Simulation summary

Formula	Symmetry	System	experiment	Method	Remark	Result
H5NCl2	Imm2, No. 44	-	-	DFT-LDA	-	volume per atom 12.5 A^3/atom
Ag4TiGeS6	P1, No. 1	-	-	DFT (PBEsol)	doubtful	direction-averaged optical dielectric constant 9.651; polarization-averaged long-wavelength refractive index 3.107
Pb3Hg5S6Se2	P3m1, No. 156	-	-	r2SCAN meta-GGA	without LO-TO splitting	maximum zone-center phonon frequency (no LO-TO splitting) 267 cm⁻¹
TiP	Fm-3m, No. 225	-	-	PET-OMat-S (machine-learned potential)	-	volume per atom 15.5 A^3/atom
Cs2NaTa3O9	P-3m1, No. 164	-	-	MACE-MPA-0 (machine-learned potential)	-	elastic stiffness constant C44 113.1 GPa; polycrystalline Poisson's ratio ν (Hill average) 0.241; aggregate compressional wave velocity VP 6.367 km/s; speed of sound (shear waves, polycrystal) 3.717 km/s; Debye temperature from elastic constants 512.6 K
CuSnBi	F-43m, No. 216	at 3 GPa	-	CHGNet 0.3.0 (machine-learned potential)	-	lowest optical phonon frequency at Γ (imaginary shown as negative) 62.82 cm⁻¹
wurtzite ZnTe	P6_3mc, No. 186	+1.8% shear strain between [1-100] and [11-20]	ZnTe (P63mc): band gap = 2.3 eV (nanostructure, micro-photoluminescence of single nanowires at room temperature)	DD-r2SCANH	-	theoretical VBM–CBM gap 2.42 eV
TaRu5	P-62m	-	-	DFT (PBEsol)	-	volume per atom 14.0 A^3/atom
TiCrNiAl	F-43m, No. 216	-	-	HSE06 hybrid DFT	-	lowest optical phonon frequency at Γ (imaginary shown as negative) 146.9 cm⁻¹
B2Al4P3As3	P3m1, No. 156	-	-	DFT (PBEsol)	-	volume per atom 18.5 A^3/atom
NbS2	R-3m	-1.5% biaxial strain in the (0001) plane	unstrained NbS2 (3-layer polytype, R3m): highest zone-centre phonon = 450 cm⁻¹ (Raman spectroscopy)	optB88-vdW	without LO-TO splitting	maximum zone-center phonon frequency (no LO-TO splitting) 394 cm⁻¹
SiO2	Pnma, No. 62	-	-	DFT (PBEsol)	-	frequency of the highest optical mode at Γ in the computed cell 1192 cm⁻¹
MgCd4Te3S2	Cm	-	-	DFT (PBEsol)	doubtful	static relative permittivity 10.7
LaPtBN	P4/nmm, No. 129	-	-	r2SCAN+rVV10	-	N(E) within ~0.2 eV of EF 0.284 states/eV per atom
Y2RuMg	P4/mmm, No. 123	-	-	revTPSS	-	N(E) within ~0.2 eV of EF 0.682 states/eV per atom; Fermi velocity averaged over the Fermi surface 3.400 10⁵ m/s
InScAl6N8	P3m1, No. 156	-	-	GW (G0W0 from r2SCAN)	-	theoretical minimum direct band gap 2.852 eV
Zr2PbGeS6Se2	Cm, No. 8	-	-	HSE06+D3(BJ)	-	theoretical VBM–CBM gap 1.07 eV
CsCu3S2	C2/m, No. 12	on the lattice of TlCu3S2	-	DFT (PBEsol)	-	theoretical minimum direct band gap 0.758 eV
Ge4P5N3	R3, No. 146	-	-	DFT (PBEsol)	-	formation energy from the elements 0.17 eV per atom
Pt5Au	P4/mmm, No. 123	-	-	OFR2	-	formation energy from the elements 0.02 eV per atom
ReRhCoSi	F-43m, No. 216	-	-	DFT-LDA	-	N(E) within ~0.2 eV of EF 1.546 states/eV per atom; Fermi velocity averaged over the Fermi surface 2.003 10⁵ m/s; spin polarization near the Fermi level -37.45 %; largest local magnetic moment (spin contribution) 0.994 μB
As2S2Se	R-3m, No. 166	on the lattice of Sb2S2Se	-	vdW-DF-cx	-	lowest optical phonon frequency at Γ (imaginary shown as negative) -113.3 cm⁻¹
Ca2La4Sn2PN	I4/mmm, No. 139	-	-	HSE06 hybrid DFT	-	N(E) within ~0.2 eV of EF 0.435 states/eV per atom
AlBP2	P3m1, No. 156	+1% uniaxial strain along [1-100]	-	r2SCAN meta-GGA	without LO-TO splitting	maximum zone-center phonon frequency (no LO-TO splitting) 700 cm⁻¹